First-principles data

| Crystal | Symmetry | Method | Result | measured |
|---|---|---|---|---|
| Sc2Cr2C3 | C2/m | r2SCAN | reflectance (450 nm) 43 %; reflectance (550 nm) 50 %; reflectance (633 nm) 48 %; reflectance (650 nm) 47 % | - |
| Mg3IrGa3Ge2 | P-62m | r2SCAN | plasma frequency 5.42 eV; rms Fermi velocity 7.16 ×10⁵ m/s; resistivity times mean free path 12.9 ×10⁻¹⁶ Ω m²; lowest plasma frequency 5.10 eV; highest plasma frequency 6.02 eV; resistivity times mean free path along best axis 11.0 ×10⁻¹⁶ Ω m² | - |
| RbSrBO3 | P63/mmc | HSE06 | computed least direct gap 4.84 eV; computed band gap with spin-orbit coupling 4.84 eV | - |
| Na4Ce2Br9 | P-3c1 | r2SCAN+U | mean Bader basin volume (Na) 9.9 Å³; mean Bader basin volume (Ce) 23.2 Å³; mean Bader basin volume (Br) 43.9 Å³ | - |
| CsRbCdCl4 | I4mm | r2SCAN+rVV10 | mean Bader charge (Cs) 0.87 e; mean Bader charge (Rb) 0.88 e; mean Bader charge (Cd) 1.22 e; mean Bader charge (Cl) -0.74 e | - |
| Cs2LiLaF6 | Fm-3m | r2SCAN + spin-orbit coupling | valence spin splitting 0.00 meV; valence spin splitting coefficient α 0.00 eV Å; conduction spin splitting 0.00 meV; conduction spin splitting coefficient α 0.00 eV Å | - |
| KNaPb2Cl6 | R3 | r2SCAN+rVV10 | hole mass (in the ab plane) 0.80 m_e; hole mass (along c) 0.90 m_e | - |
| SrOsTeO6 | P312 | r2SCAN shifted to the HSE06 gap | refractive index at 589 nm (across c) 2.29; refractive index at 589 nm (along c) 2.09 | - |
| ZnBeS2 | P3m1 | r2SCAN | gap slope with pressure -20.7 meV/GPa; computed gap slope with log volume 1.76 eV; computed least direct gap slope with log volume -4.00 eV; hydrostatic bulk modulus 85.0 GPa | - |
| NiOsF6 | R-3 | r2SCAN+U shifted to the HSE06 gap | refractive index at 589 nm (across c) 1.72; refractive index at 589 nm (along c) 1.75 | - |
| BaGeTeO6 | P-6c2 | GW (G0W0@r2SCAN) | computed least direct gap 6.17 eV; quasiparticle weight at valence top 0.78; quasiparticle weight at conduction bottom 0.84; computed band gap with spin-orbit coupling 5.86 eV; computed least direct gap with spin-orbit coupling 6.16 eV | - |
| NaVWO6 | Cm | r2SCAN | formation energy -2.40 eV per atom | - |
| LaPd9Sn2 | P4/mmm | r2SCAN | formation energy -0.59 eV per atom | - |
| KCo2PdCl8 | P-1 | r2SCAN+U+rVV10 | effective density of valence states at 300 K 5.7e+19 per cm³; distance to the next valence band of its spin 0.46 eV; distance to the valence top of the other spin 0.52 eV | - |
| Sc2W3Ge4 | P21/c | r2SCAN | states at the Fermi level per eV per atom of its element (Sc 3d) 0.27; states at the Fermi level per eV per atom of its element (W 5d) 0.66; states at the Fermi level per eV per atom of its element (Ge 4s) 0.008; states at the Fermi level per eV per atom of its element (Ge 4p) 0.077 | - |
| LiLa2TaO6 | P21/c | r2SCAN | electrons per atom (filled shells, O 2p) 4.9; band centre from the valence band top (filled shells, O 2p) -1.63 eV | - |
| FePd3 | I4/mmm | r2SCAN | bulk modulus 184 GPa | FePd3 (atomically ordered cubic (Cu3Au type), Pm-3m): bulk modulus = 183 GPa (high-pressure powder neutron diffraction) |
| RbCaInCl4 | I4mm | r2SCAN+rVV10 shifted to the HSE06 gap | refractive index at long wavelengths 1.75; electronic permittivity 3.07; refractive index at 589 nm 1.80; birefringence at long wavelengths 0.032; birefringence at 589 nm 0.030; Abbe number 23 | - |
| GdNi2Ga3 | P6/mmm | r2SCAN | plasma frequency 4.58 eV; rms Fermi velocity 5.23 ×10⁵ m/s; resistivity times mean free path 13.2 ×10⁻¹⁶ Ω m²; lowest plasma frequency 4.42 eV; highest plasma frequency 4.88 eV; resistivity times mean free path along best axis 12.2 ×10⁻¹⁶ Ω m² | - |
| Mg6In12Ga | R-3 | r2SCAN | formation energy -0.04 eV per atom | - |
| CoAt2 | I-42d | r2SCAN+rVV10 shifted to the HSE06 gap | refractive index at long wavelengths 2.29; electronic permittivity 5.25; refractive index at 589 nm 2.48; birefringence at long wavelengths 0.020; birefringence at 589 nm 0.041; Abbe number 6.8 | - |
| Ti3O4 | Fmm2 | HSE06 | computed least direct gap 0.86 eV | - |
| LaCuAl | P21/c | r2SCAN | resistivity times mean free path along worst axis 26.5 ×10⁻¹⁶ Ω m² | - |
| BaSrCeFeO6 | F-43m | r2SCAN+U | magnetisation 0.33 T; spin polarisation at Fermi level 100 % | - |
| NaNpSnBr6 | P-31c | r2SCAN+U | site moments (Np) 3.77 μB | - |
| SrAlSiN3 | P21 | r2SCAN | bulk over shear modulus 1.68; longitudinal sound speed 8.57 km/s; transverse sound speed 4.94 km/s; mean sound speed 5.48 km/s; Debye temperature 708 K; minimum lattice thermal conductivity 1.9 W/(m K) | - |
| HoB2C2 | P4/mbm | r2SCAN | mean Bader charge (Ho) 1.80 e; mean Bader charge (B) 1.73 e; mean Bader charge (C) -2.63 e | - |
| Ba5PuN4H2 | Amm2 | r2SCAN | nearest neighbours (Pu–N) 2.20 Å; nearest neighbours (Ba–N) 2.56 Å; nearest neighbours (Ba–H) 2.83 Å | - |
| KNa3Pa2S6 | C2/m | r2SCAN | net magnetic moment 0.00 μB per atom | - |
| LiAcPuTe3 | P21/m | r2SCAN+rVV10 | net magnetic moment 0.00 μB per atom | - |
| Na2MgGeBr6 | R3 | r2SCAN+rVV10 | mean electron effective mass 0.87 electron masses | - |
| BeZnSn2As4 | I-4 | r2SCAN | elastic constant (C16) 0.1 GPa | - |